Simulation summary

orthorhombic GeSe by HSE06@PBE → calculated smallest direct gap 1.420 eV [lab value: smallest direct gap 1.21 eV (orthorhombic layered, 300 K, photoreflectance)]
GaBP₂ (space group No. 115) by HSE06 → calculated smallest direct gap 1.474 eV
GaAl₂In₃P₃As₃ (space group No. 8), uniaxially strained by -3% along [001] by HSE06@PBE → calculated smallest direct gap 1.753 eV
NbTaLi₂O₆ (space group No. 146) by PBE0@PBE → calculated smallest direct gap 6.161 eV
SnZrHfSe₆ (space group No. 156), (0001)-plane biaxial strain: -1% by PBE0@PBE → calculated smallest direct gap 2.314 eV
WIn₂O₆ (space group No. 136) by HSE06+D3(BJ)-ATM → calculated smallest direct gap 2.943 eV
SiC (space group No. 187) by SCAN → calculated smallest direct gap 3.216 eV [lab value: SiC (3C, F-43m): smallest direct gap 5.8 eV (X5v-X1c critical point transition, assigned with band calculation, reflectivity)]
HfSnO₄ (space group No. 113), uniaxially strained by +3% along [110] by r2SCAN+rVV10 → calculated smallest direct gap 3.098 eV
Ga₃In₃PAs₅ (space group No. 25), uniaxially strained by +1.5% along [001] by PBEsol0 → calculated smallest direct gap 1.446 eV
ZrMgS₃ (space group No. 1) by mBJ → calculated smallest direct gap 0.866 eV
Ga2AlAs3 (space group P63mc) by HSE06@PBE → calculated smallest direct gap 1.544 eV
ZrGeSi2O8 (space group P2/m), +2% biaxial strain in the (100) plane by PBE → calculated smallest direct gap 1.569 eV
LuLaGeI₂, two-dimensional crystal, isotropic in-plane strain of +2.4% by HSE06@PBE → calculated smallest direct gap 1.150 eV
zinc blende ZnS (space group No. 216), (001)-plane biaxial strain: +1.5% by PBE+D3(BJ) → calculated smallest direct gap 2.065 eV [lab value: unstrained ZnS (zinc blende, F-43m): band gap 3.7 eV]
SnCO₄ (space group No. 9), (001)-plane biaxial strain: +1% by PBE → calculated smallest direct gap 2.599 eV
SnGeSi2O8 (space group P3) by r²SCAN → calculated smallest direct gap 3.664 eV
Ba2OI2 (space group Cmmm), +2% uniaxial strain along [010] by HSE06@PBE → calculated smallest direct gap 3.564 eV
fluorite-type SnO2 (space group Fm-3m) by r2SCAN+SOC → calculated smallest direct gap 2.254 eV [lab value: SnO2 (rutile, P42/mnm): band gap 3.7 eV]
SnTiBa₂O₆ (space group No. 25) by HSE06 → calculated smallest direct gap 4.189 eV
Ga₂Zn₄O₇ (space group No. 194), uniaxially strained by -0.75% along [112̄0] by PBEsol → calculated smallest direct gap 0.897 eV
TaInSr₂O₆ (space group No. 87) by HSE06@PBE → calculated smallest direct gap 6.055 eV [lab value: TaInSr2O6 (P21/c): band gap 3.84 eV (powder, diffuse reflectance)]
Li₄Cl₃Br (space group No. 65), -3% [100] uniaxial strain, lateral dimensions fixed by revPBE → calculated smallest direct gap 5.594 eV
BaSrZrSnO6 (space group F-43m) by HSE06@PBE → calculated smallest direct gap 6.154 eV
AlBN2 (space group Cm) by HSE06@PBE → calculated smallest direct gap 4.056 eV
rock-salt YN (space group Fm-3m) by HSE06 → calculated smallest direct gap 1.597 eV [lab value: smallest direct gap 1.45 eV (powder, optical absorption edge)]
W₂V₄RuTiO₂₀ (space group No. 6) by r²SCAN → calculated smallest direct gap 0.243 eV
BiSbSe2Te (space group R3m) by revPBE → calculated smallest direct gap 0.335 eV [lab value: BiSbSe2Te (alloy, R-3m): band gap 0.16 eV (300 K, onset of infrared transmittance)]
Ga3AlN4 (space group Cm), +3% biaxial strain in the (001) plane, other dimensions held by PBE0@PBE → calculated smallest direct gap 3.405 eV [lab value: Ga3AlN4 (alloy, P63mc): band gap 3.95 eV (film, 106 nm, 300 K, spectroscopic ellipsometry)]
KYTi2O6 (space group P4/mmm), on the lattice of KYHf2O6 by TPSS → calculated smallest direct gap 1.972 eV
zinc blende ScN by HSE06 → calculated smallest direct gap 3.660 eV [lab value: ScN (rock-salt, Fm-3m): smallest direct gap 2.1 eV]
MgSiO₃ (space group No. 12), (001)-plane biaxial strain: +2% by r²SCAN → calculated smallest direct gap 5.179 eV [lab value: unstrained MgSiO3 (enstatite, Pbca): band gap 8.8 eV (300 K, normal-incidence specular reflectance)]
CO₂ (space group No. 70) by HSE06@PBE → calculated smallest direct gap 7.673 eV